With r2SCAN, we obtain for a (0001)-oriented Fe2Ni9Pt surface (P-3m1, #164) (thickness t = 12.4 Å) a vacuum work function of 5.15 eV.

Calculations on a (10-10)-oriented As2AuCo surface (P-3m1, #164) (thickness t = 10.0 Å) with PBE yield a density of electronic states g(E) within roughly 0.2 eV on either side of the Fermi level of 0.654 states/eV per atom.

With PBEsol, we obtain for the O_i× defect in cuprite (Cu2O) (24-site supercell, μ_O at the O-rich limit) a formation energy of 0.39 eV.

Calculations on the Cl_O defect (site 2 of 3) in theta-Al2O3 (substituted fraction x = 1/18) with PBEsol (remark: doubtful) yield an energy of substitution of 7.44 eV.

With PBEsol, we obtain for the Ti_Y defect in B2CNi2Y (I4/mmm, #139) (substituted fraction x = 1/5) a density of electronic states g(E) within roughly 0.4 eV on either side of the Fermi level of 0.436 states/eV per atom.

With PBE, we obtain for AlInN2 (Pmc21, #26) a volume of 13.1 A^3/atom.

Calculations on a (010)-oriented slab of InN6Sc2Y3 (thickness ≈ 7 Å, indexed as {110} in the underlying tetragonal cell) with PBE yield a lattice parameter a of 4.728 Å, a b of 4.758 Å, an average nearest-neighbor distance of 2.310 Å and a thickness between the outermost atoms of 4.815 Å.

With PBEsol, we obtain for a (110)-oriented slab of Al2NiRu (around 10 angstroms thick, outermost aluminum swapped out for silicon) an average nearest-neighbor distance of 2.464 Å, a thickness between the outermost atoms of 8.376 Å and a nearest-neighbor distance between a substituted site and the rest of the film of 2.426 Å.

With rVV10, we obtain for Mo substituting for W in NbWSe4 (P-6m2) (1 in 4) a density of electronic states g(E) within roughly 0.4 eV on either side of the Fermi level of 0.415 states/eV per atom.

With PBEsol, we obtain for the Sb_As× defect in Al2AsSb (P-4m2, #115) (pure-element reservoirs, 32-atom supercell) a formation energy of 0.57 eV.

Calculations on the Cd_Fe defect in Bi2FeO6Sc (R3, #146) (substituted fraction x = 1/4) with PBE yield a total magnetic moment per cell of 14 μB and a highest spin moment of any atom of 3.701 μB.

With PBEsol+D3(BJ), we obtain for a freestanding sheet of Sb2Te3 (R-3m, #166) (1-layer-thick film) an E_f of 0.03 eV/atom.

Calculations on a sheet of BiSbI5Br with PBEsol yield an E_f of -0.66 eV/atom.

With PBE, we obtain for a (1 0 0)-oriented Cu2Pd5 surface (C2/m, #12) (thickness t = 5.5 Å) a surface energy γ of 1.53 J/m2.

With PBEsol, we obtain for the V_S× defect in BaCClNS (P21/m, #11) (30 atoms/cell) an average outward displacement of the defect's nearest neighbors of -0.226 Å and a greatest distance moved by any host atom of 0.672 Å.

With PBE, we obtain for a (1 1 0)-oriented α′-CoFe surface (thickness t = 11.9 Å) a vacuum work function of 4.85 eV.

With PBE, we obtain for a (11-20)-oriented PTa surface (P-6m2, #187) (thickness t = 8.3 Å) an average nearest-neighbor distance of 2.498 Å, a slab thickness d between the centres of the outermost atoms of 6.817 Å and a shortest interatomic distance of 2.469 Å.

Calculations on the C_i× defect in N6NbTa5 (Pm, #6) (24 atoms/cell) with r2SCAN yield a density of electronic states g(E) within roughly 0.4 eV on either side of the Fermi level of 0.147 states/eV per atom.

With PBE, we obtain for a (11-20)-oriented NiAs-type TeZr surface (thickness t = 7.5 Å) a calculated VBM–CBM gap of 0.00 eV.

With RPBE, we obtain for O substituting for H in epsilon-TiH2 (I4/mmm) (25% O) a density of electronic states g(E) within roughly 0.4 eV on either side of the Fermi level of 0.414 states/eV per atom.

With HSEsol, we obtain for a (11-20)-oriented GeSi2Sn surface (P3m1, #156) (slab thickness 10.3 Å, H-passivated) an electron affinity (EA) of 3.32 eV.

With r²SCAN+D4, we obtain for the Si_C defect in C (Fd-3m, #227) (substituted fraction x = 1/32) (remark: doubtful: it includes the strain energy of another functional's geometry) an energy of substitution of 3.72 eV.

With r²SCAN+rVV10, we obtain for the Cl_S defect (site 3 of 4) in Mo3S4Te4W (P3m1, #156) (substituted fraction x = 1/16) a lattice parameter a of 3.350 Å, a c of 26.74 Å, a mean distance between the dopant and its 3 nearest neighbours of 2.543 Å and a relative change in volume per atom of 0.487 %.

With r2SCAN, we obtain for a (0 0 1)-oriented NbSi6Ta2 surface (C222, #21) (thickness t = 13.1 Å) a vacuum work function of 4.15 eV.

With PBE, we obtain for a (10-10)-oriented CoPd surface (R-3m, #166) (thickness t = 4.6 Å) a density of electronic states g(E) within roughly 0.2 eV on either side of the Fermi level of 1.294 states/eV per atom, a spin polarization near the Fermi level of -76.12 % and a highest spin moment of any atom of 2.017 μB.

Calculations on the Ge_Sb defect in rhombohedral I3Sb (-0.5% (0001) epitaxial strain, dopant fraction 1/8) with PBE+D3(BJ) yield an energy of substitution of 0.68 eV.

Calculations on As3BiCa3P2Zn6 (P31m, #157) with PET-OMat-S (machine-learned potential) yield a Voigt–Reuss–Hill shear modulus of 29.66 GPa, a polycrystalline Young's modulus (Hill) of 75.13 GPa, a highest phonon frequency at q = 0 for the cell used in the calculation of 280.5 cm^-1 and an enthalpy of mixing ΔH_mix from the P3m1 end members CaZn2AsBi and CaZn2AsP of 4.602 meV per atom.

With PET-OMat-S (machine-learned potential), we obtain for Hg substituting for In in InBi (F-43m) (1 in 16) an energy of substitution of 0.48 eV.

Calculations on a (11-20)-oriented Hg4Se5Zn surface (R3m, #160) (thickness t = 8.5 Å) with PBE yield a calculated smallest valence-to-conduction band gap at the same k-point of 0.756 eV.

Calculations on a sheet of Mo3SeS5 with PBEsol yield a lattice parameter a of 5.472 Å, an average nearest-neighbor distance of 2.404 Å, a thickness between the outermost atoms of 3.277 Å and an average nearest-neighbor distance around Mo (CN = 6) of 2.412 Å.

With PBE+D3, we obtain for the (110) surface of chalcopyrite CuInSe2 (I-42d) (4.2 Å film) a VBM depth below vacuum of 5.07 eV. As measured, CuInSe2 (I-42d) has an ionisation energy of 5.65 eV (single crystal, (011) face, photoelectron spectroscopy).

Calculations on O2Ti (Pnma, #62) with PBEsol yield a volume of 16.6 A^3/atom. In experiments on O2Ti (P42/mnm), the volume is 10.39 Å³/atom (diffraction).